Computed values

Crystal & Symmetry & System & Method & Remark & Volume per atom [Å^3/atom] & lab value \\
\hline
Al$_2$Sc$_3$N$_5$ & R$\bar{3}$m, #166 & -4.5% equibiaxial strain in (0001) & PET-OMat-S (machine-learned potential) & - & 9.5 & - \\
3C-gallium(III) phosphide & - & - & GFN1-xTB (tight binding) & - & 22.5 & volume 20.24 Å³/atom (diffraction) \\
beta-trisilicon tetranitride & - & +0.75% equibiaxial strain in (0001) & PBEsol & - & 10.6 & unstrained Si3N4 (P63/m): volume 10.42 Å³/atom (diffraction) \\
GaIn$_3$ & Cmmm, #65 & -3% equibiaxial strain in (100) & r2SCAN & - & 24.0 & - \\
perovskite rubidium manganese trifluoride & - & - & PET-OMat-S+D3(BJ) (machine-learned potential) & - & 15.7 & - \\
RhCo6Ni5 & P3m1 & +0.8% uniaxial strain along [0001] & MACE-MPA-0 (machine-learned potential) & - & 11.4 & - \\
GeBiSbTe4 & R3m & uniaxial strain ε = +2.4% along [1-100] & rev-vdW-DF2 & - & 32.1 & - \\
CdMg$_3$O$_4$ & Pm$\bar{3}$m, #221 & +2% equibiaxial strain in (110) & rev-vdW-DF2 & - & 11.0 & - \\
Ga$_2$Ca & P6$_3$/mmc, #194 & +2% equibiaxial strain in (0001) & PET-OMat-S (machine-learned potential) & - & 22.1 & - \\
PtWS$_4$ & P$\bar{6}$m2, #187 & at 1.5 GPa & optB88-vdW & - & 18.6 & - \\
Ti$_2$YLaO$_6$ & Fm$\bar{3}$m, #225 & - & RPBE & - & 12.4 & - \\
Ga3NP2 & P3m1 & - & r2SCAN+rVV10 & - & 17.1 & - \\
NiRuGe$_2$ & P2$_1$/m, #11 & -1.2% equibiaxial strain in (001) & rSCAN & - & 14.0 & - \\
SiCO4 & Cmmm & at 20 GPa & r2SCAN+rVV10 & - & 6.6 & - \\
gray tin (elemental tin) & - & - & PBEsol & - & 34.9 & volume 34.19 Å³/atom (diffraction) \\
WVZr & Imma, #74 & -1.5% equibiaxial strain in (001) & PBE & - & 17.4 & - \\
SnSi7 & R3 & - & PET-MAD-S 1.6 (machine-learned potential) & - & 19.8 & - \\
CoMoB & Pnma, #62 & +1% equibiaxial strain in (010) & PET-MAD-S 1.6 (machine-learned potential) & - & 10.2 & unstrained CoMoB (Pnma): volume 10.39 Å³/atom (diffraction) \\
cubic cesium tin tribromide & - & - & LDA & - & 36.1 & - \\
LiNa$_2$F$_3$ & P$\bar{3}$m1, #164 & -1% equibiaxial strain in (0001) & PBE & - & 11.2 & - \\
Ga$_2$NAs & P$\bar{4}$m2, #115 & - & SevenNet-l3i5+D3(BJ) (machine-learned potential) & doubtful: it relaxed to a cell whose proportions differ from the given one's by over 8% & 16.1 & - \\
AlGa$_2$P$_3$ & Imm2, #44 & - & PET-OMAD-S (machine-learned potential) & - & 20.2 & - \\
In2PSb & P3m1 & +0.5% uniaxial strain along [0001] & PBE & - & 31.4 & - \\
Ni$_2$Ir$_2$SiGe$_3$ & Pm, #6 & at 4 GPa & PET-OMat-S (machine-learned potential) & - & 14.1 & - \\
CdPt$_6$Li & P4/mmm, #123 & - & PET-OMAD-S (machine-learned potential) & - & 14.9 & - \\
NiFeB$_2$ & Amm2, #38 & -0.5% equibiaxial strain in (001) & PBEsol & - & 7.7 & - \\
Ge$_9$SnSi$_2$ & Cm, #8 & ε_[010] = +4.5%, uniaxial & optB88-vdW & - & 25.2 & - \\
PtIn & Pm$\bar{3}$m, #221 & - & PW91 & - & 18.2 & - \\
InAl$_2$Ni & P2/m, #10 & -1.2% equibiaxial strain in (001) & PET-OMAD-S (machine-learned potential) & - & 16.1 & - \\
SnSi$_2$ & P3m1, #156 & - & r2SCAN & - & 24.8 & - \\
Hg$_2$STe & P3m1, #156 & -2% equibiaxial strain in (0001) & LDA & - & 28.4 & - \\
Al$_2$Cu$_3$Co$_2$ & R3m, #160 & +1% equibiaxial strain in (0001) & EAM (force field) & - & 13.1 & - \\